| Compound | Space group | Theory | Remark | ΔHf [eV/atom] | experimental value |
|---|---|---|---|---|---|
| AlGa4AsP4 | Imm2 | DFT (LDA) | doubtful: it includes the strain energy of another functional's geometry | -0.42 | - |
| Ru2NiAl3 | P4/mmm | DFT-r2SCAN | - | -0.75 | - |
| Mn2SiGe | P21 | SevenNet-0 (machine-learned potential) | - | -0.30 | - |
| AgCu2Ti3S8 | R-3m | DFT (LDA) | doubtful: it includes the strain energy of another functional's geometry | -1.01 | - |
| titanium disulfide | C2/m | DFT (LDA) | doubtful: it includes the strain energy of another functional's geometry | -1.27 | TiS2 (P-3m1): formation enthalpy = -407 kJ/mol (powder, thermochemical tables of Kubaschewski et al.) |
| GaAgZr | P-62m | DFT-r2SCAN | - | -0.25 | - |
| PbCs2O2 | P-1 | DFT-r2SCAN | - | -1.40 | - |
| titanium tritelluride | P4/mmm | revTPSS | - | -0.07 | - |